Computed values

Task: estimate the DFT-LDA result for ZrNiSi2 (No. 123).
Answer: average DOS within approximately ±0.2 eV of the Fermi level 0.471 states/eV per atom and mean Fermi velocity ⟨vF⟩ 4.791 10⁵ m/s

Task: estimate the DFT (PBEsol) result for GdCuInO4 (No. 107).
Answer: maximum spin magnetic moment on a single atom 6.772 Bohr magnetons

Task: estimate the r2SCAN+rVV10 result for PbSnSSe (No. 187) (at 2 GPa).
Answer: volume change -9.821 %

Task: estimate the DFT (PBEsol) result for K2HgO2 (No. 139) (+0.5% uniaxial strain along [110]).
Answer: avg. transverse strain εT -0.074 %

In experiments on HFeO2 (Cmc21) at ambient pressure, the volume is 9.32 Å³/atom (diffraction).
Q: What does revTPSS give for HFeO2 (No. 2) (at 2 GPa) (remark: doubtful: the cell isn't fully relaxed)?
A: The atomic volume is 8.7 Å³ per atom.

Task: estimate the PBEsol+SOC result for half-Heusler MgAuSn (No. 216).
Answer: E_f -0.49 eV per atom

Q: What does DFT (PBEsol) give for NbVN2 (Pmm2) (+1.5% biaxial strain in the (001) plane)?
A: The longest N–neighbour distance in the first coordination sphere is 2.185 Å and the lattice strain perpendicular to the (001) planes is -0.812 %.

Task: estimate the DFT (PBE) result for Cs2Cd3N2Se (No. 191) (remark: doubtful).
Answer: c-axis length 7.068 Å

Task: estimate the PET-MAD-S 1.6 (machine-learned potential) result for CsCl-type LaZn (No. 221).
Answer: modulus of rigidity (Hill average) 14.91 GPa, Hill-averaged Young's modulus 40.10 GPa, elastic constant C11 54.36 GPa, elastic constant C12 37.39 GPa, elastic constant C44 21.74 GPa and Poisson's ratio (Voigt–Reuss–Hill average) 0.345

Experiment gives FeSi (P213) a = 4.483 Å (B20) and a density of 6.1 g/cm³ (300 K).
Task: estimate the DFT (PBEsol) result for epsilon-FeSi (No. 198).
Answer: a-axis length 4.403 Å, density 6.529 g cm⁻³, nearest-neighbor distance averaged over all atoms 2.257 Å and minimum nearest-neighbour distance for Fe 2.257 Å

Q: What does GFN1-xTB (tight binding) give for NbWS2Se2 (P-6m2) (+3% biaxial strain in the (0001) plane, other dimensions held)?
A: The average DOS within approximately ±0.2 eV of the Fermi level is 0.803 states/eV per atom, the E_strain is 13.79 meV/atom and the mean in-plane stress (negative in compression) is 4.156 GPa.

Q: What does DFT (PBE) give for Hf2Sn3O10 (No. 166)?
A: The density is 8.637 g cm⁻³, the nearest-neighbor distance averaged over all atoms is 2.199 Å, the a-axis length is 3.571 Å, the c-axis length is 45.59 Å and the avg. NN distance at the Sn site (8 neighbors) is 2.230 Å.

Task: estimate the PBEsol+D3 result for Ga2AlAs3 (P3m1).
Answer: hole effective mass (harmonic mean over directions) 0.127 m₀, modulus of rigidity (Hill average) 41.52 GPa, Hill-averaged Young's modulus 104.6 GPa, elastic constant C11 135.9 GPa and elastic constant C12 45.05 GPa

Task: estimate the SevenNet-l3i5 (machine-learned potential) result for ordered AlP0.75As0.25 (No. 38).
Answer: bulk elastic modulus 82 GPa

Q: What does MACE-MPA-0 (machine-learned potential) give for InSi2TaO8 (I-4m2)?
A: The modulus of rigidity (Hill average) is 80.01 GPa, the Hill-averaged Young's modulus is 213.3 GPa, the elastic constant C11 is 365.4 GPa, the elastic constant C12 is 93.96 GPa, the elastic constant C13 is 151.3 GPa and the elastic constant C33 is 406.6 GPa.

Task: estimate the GLLB-SC result for MgCdSnGeO6 (R3) (+3% biaxial strain in the (0001) plane).
Answer: calculated smallest direct gap 3.217 eV

Task: estimate the r2SCAN meta-GGA result for ordered Sc0.5In0.5N (No. 160).
Answer: electron effective mass 0.22 m₀

Task: estimate the DFT (PBEsol) result for CSi3 (R3m) (+1.2% biaxial strain in the (0001) plane).
Answer: average DOS within approximately ±0.2 eV of the Fermi level 0.210 states/eV per atom, mean Fermi velocity ⟨vF⟩ 7.366 10⁵ m/s and mean in-plane stress (negative in compression) 1.292 GPa

Task: estimate the r2SCAN meta-GGA result for V7WCN5 (No. 38) (+3.6% shear strain between [100] and [010]).
Answer: nearest-neighbor distance averaged over all atoms 1.990 Å, shortest C–neighbor distance in the first coordination shell 1.877 Å and longest C–neighbour distance in the first coordination sphere 2.086 Å

Task: estimate the DFT-LDA result for TiPS3 (R-3).
Answer: average DOS within approximately ±0.2 eV of the Fermi level 0.597 states/eV per atom and maximum spin magnetic moment on a single atom 0.005 Bohr magnetons

Q: What does PBE+D3(BJ) give for AlB2Sb3 (No. 156)?
A: The density is 5.863 g cm⁻³, the nearest-neighbor distance averaged over all atoms is 2.376 Å, the a-axis length is 3.628 Å, the c-axis length is 20.57 Å and the avg. NN distance at the Sb site (3 neighbors) is 2.409 Å.

Task: estimate the GFN1-xTB (tight binding) result for ordered Ge0.25Si0.75 (No. 31) (+0.75% biaxial strain in the (001) plane).
Answer: atomic volume 22.7 Å³ per atom

Task: estimate the DFT (PBE) result for ordered InP0.5Sb0.5 (No. 160) (at 2 GPa) (remark: doubtful).
Answer: average DOS within approximately ±0.2 eV of the Fermi level 0.057 states/eV per atom

In the lab, unstrained SiC (6H, P63mc) shows an electron mass of 0.61 m_e.
Q: What does DFT (PBE) give for 6H-SiC (P63mc) (+0.5% uniaxial strain along [11-20]) (remark: doubtful: the k-points may have missed a band edge, or a crossing of bands)?
A: The electron effective mass is 0.50 m₀.

Q: What does WC give for ordered Hf0.5Zr0.5 (No. 187)?
A: The average DOS within approximately ±0.2 eV of the Fermi level is 0.929 states/eV per atom.

Task: estimate the DFT (PBEsol) result for Zn5S4Te (I-4m2).
Answer: atomic volume 20.8 Å³ per atom

In experiments on unstrained NdSe (NaCl type, Fm-3m), the band gap is 0 eV (metallic, no gap).
Task: estimate the HSE06 hybrid DFT result for NdSe (No. 225) (on the lattice of NdTe).
Answer: calculated energy gap 0.00 eV

Task: estimate the DFT (PBEsol) result for MnCo3Ni (No. 160).
Answer: a-axis length 2.436 Å, c-axis length 29.99 Å, density 9.389 g cm⁻³, nearest-neighbor distance averaged over all atoms 2.411 Å, shortest Co–neighbor distance in the first coordination shell 2.394 Å and longest Co–neighbour distance in the first coordination sphere 2.478 Å

Task: estimate the PET-OMat-S (machine-learned potential) result for TaNbC2 (P4/mmm).
Answer: modulus of rigidity (Hill average) 166.8 GPa, Hill-averaged Young's modulus 422.1 GPa, elastic constant C11 511.4 GPa, elastic constant C12 247.2 GPa, elastic constant C13 141.9 GPa and elastic constant C33 617.6 GPa

Q: What does DFT (PBE) give for MnFe2 (No. 69) (-1.6% biaxial strain in the (010) plane)?
A: The longest Fe–neighbour distance in the first coordination sphere is 2.441 Å and the lattice strain perpendicular to the (010) planes is 1.297 %.

Task: estimate the DFT (PBEsol) result for Li3Pt (No. 225) (remark: doubtful).
Answer: atomic volume 13.8 Å³ per atom

In experiments on Se (phase not stated), the bulk modulus is 9.1 GPa (298 K, isothermal).
Task: estimate the PBE+D3(BJ) result for Se (No. 221).
Answer: bulk elastic modulus 80 GPa